DFT results

Within rev-vdW-DF2, Sn3Se3S2Te [P1] is found to have a calculated lowest direct bandgap of 0.647 eV.
Within rev-vdW-DF2, SrHgIn2Ge [I4mm] is found to have a cell volume per atom of 27.0 Å^3/atom.
Within HSE06+D3, SiF4 [I-43m] is found to have a crystal density of 2.164 g/cm^3, a mean nearest-neighbour distance of 1.564 Å and an average F-site bond length (first coordination sphere) of 1.564 Å. When it is measured, the density is 2.12 g/cm³ (cubic).
Within LDA (VWN), Li2Ga [Cmcm] (-1% uniaxial strain along [010]) is found to have a density of electronic states g(E) within roughly 0.2 eV on either side of the Fermi level of 0.236 states/eV per atom.
Ag3SiF7 [Cm] was studied in HSE06, where its calculated lowest direct bandgap equals 3.179 eV.
Within PBEsol, Li2BaSnTe2Se2 [Fmm2] is found to have an incompressibility of 28 GPa.
KAg3ZrSe4 [P-43m] was studied in DD-r2SCANH, where its calculated lowest direct bandgap equals 3.448 eV.
Within r²SCAN, AgSbF6 [R-3] (at 6 GPa) is found to have a calculated lowest direct bandgap of 2.183 eV.
Al4Te3S [Cm] was studied in TASK, where its CBM effective mass equals 0.54 m0.
Within HSE06+BSE, SrY2F8 [C2/m] is found to have a binding energy of the lowest Q = 0 exciton of 1.690 eV, a first bright exciton energy EX of 7.793 eV and a real part of the complex refractive index at 589 nm with excitonic effects of 1.634.
NiAs-type BaO [P63/mmc] (under biaxial strain of -1% in the (10-10) plane) was studied in PBEsol, where its calculated lowest direct bandgap equals 2.402 eV. In experiments on unstrained BaO (NaCl type, Fm-3m), the smallest direct gap is 3.98 eV (single crystal, 2 K, direct gap at X point).
Within HISS, MoTiAl2 [P4/mmm] (remark: doubtful: the cell is unstable against strain in DFT) is found to have an elastic constant C11 of 165.6 GPa, an elastic constant C12 of 226.4 GPa, an elastic constant C13 of 95.51 GPa, an elastic constant C33 of 288.5 GPa and an elastic constant C44 of 125.5 GPa.
hcp Cd [P63/mmc] (P = 3 GPa) was studied in HSE06, where its minimum optical phonon frequency ω_min at the Γ point (imaginary modes negative) equals 42.88 cm-1.
WCo3Si4 [R3] was studied in HSE06, where its elastic constant C33 equals 404.9 GPa, its elastic constant C44 equals 100.3 GPa, its ν_VRH equals 0.285, its longitudinal sound speed in the polycrystalline material equals 6.598 km s⁻¹, its transverse sound velocity vt of the polycrystalline aggregate equals 3.616 km s⁻¹ and its θD^el equals 527.6 K.
L12 TaRh3 (-2.4% [001] uniaxial strain) was studied in HISS+SOC, where its minimum optical phonon frequency ω_min at the Γ point (imaginary modes negative) equals 130.6 cm-1.
Within MACE-MPA-0 (machine-learned potential), TaMoCo6 [P4/mmm] is found to have an elastic constant C44 of 148.5 GPa, a ν_VRH of 0.274, a longitudinal sound speed in the polycrystalline material of 5.957 km s⁻¹, a transverse sound velocity vt of the polycrystalline aggregate of 3.324 km s⁻¹ and a θD^el of 482.7 K.
CuCd2As2O8 [P-1] was studied in LDA+U, where its net magnetization equals 0.08 μ_B/atom.
AlIn2GaO4F4 [Cm] was studied in HSE06 (remark: doubtful: the cell and its end members may not have kept one structure), where its AlGa3O4F4–AlIn3O4F4 mixing energy (P3m1 endmembers as reference) equals 24.21 meV per atom.
chalcopyrite AgAlS2 [I-42d] (at 1 GPa) was studied in HSE06, where its calculated lowest direct bandgap equals 2.895 eV. When AgAlS2 (I-42d) is measured, the band gap is 3.19 eV (the energy of the direct band-edge exciton, at 300 K, by thermoreflectance spectroscopy, on a single crystal).
Ag2Te2Se [C2/m] ([100]–[010] shear strain: +2.4%) was studied in r²SCAN, where its minimum optical phonon frequency ω_min at the Γ point (imaginary modes negative) equals 41.77 cm-1.
Within PET-OMat-S+D3(BJ) (machine-learned potential), Ag2CO3 [P21/m] ([001]–[010] shear strain: +0.75%) is found to have a minimum optical phonon frequency ω_min at the Γ point (imaginary modes negative) of 16.93 cm-1.
Within r²SCAN, In2LuAlS6 [R3] is found to have a directional harmonic mean hole mass ⟨1/mh*⟩⁻¹ of 0.957 m0.
Al4NP2As [Pmm2] was studied in B3LYP, where its calculated band-gap energy equals 2.15 eV.
Within LDA, AgSc3As2Se2 [P-4m2] is found to have a CBM effective mass of 1.26 m0.
AlB2N3 [P3m1] (under biaxial strain of -1% in the (11-20) plane) was studied in PBEsol, where its E_strained − E_unstrained equals 3.414 meV per atom and its mean in-plane stress σ∥ (positive = tensile) equals -7.380 GPa.
BaCaPd [P21/m] was studied in PET-OMat-S (machine-learned potential), where its cell volume per atom equals 38.3 Å^3/atom.
Within PBEsol, M'-LuTaO4 [P2/c] is found to have a θD^el of 391.8 K.
Within LDA, Ta6GaSb [Pm-3] is found to have a formation energy per atom of -0.11 eV per atom.
Within r2SCAN+rVV10, HgZn3Se3Te [Pmm2] (remark: doubtful: it includes the strain energy of another functional's geometry) is found to have a formation energy per atom of -0.58 eV per atom.
CaZrN2 [R-3m] (P = 1.5 GPa) was studied in HSE06, where its calculated lowest direct bandgap equals 2.140 eV.
InGaTe3 [P21/m] was studied in rVV10, where its ⟨d⟩ from the Te site to its 3 NNs equals 2.870 Å.
CaMg2Sb2 [P-3m1] was studied in PBEsol, where its minimum optical phonon frequency ω_min at the Γ point (imaginary modes negative) equals 77.59 cm-1, its direction-averaged lattice contribution to the thermal conductivity at 300 K equals 5.262 W/(m K), its lattice thermal conductivity perpendicular to the c axis at 300 K equals 5.265 W/(m K), its κph ∥ c at 300 K equals 5.257 W/(m K) and its mean κ_lat of the monoisotopic crystal at T = 300 K equals 5.321 W/(m K). Experiment gives it a thermal conductivity of 4.55 W/(m K) (polycrystal, 295 K, laser flash).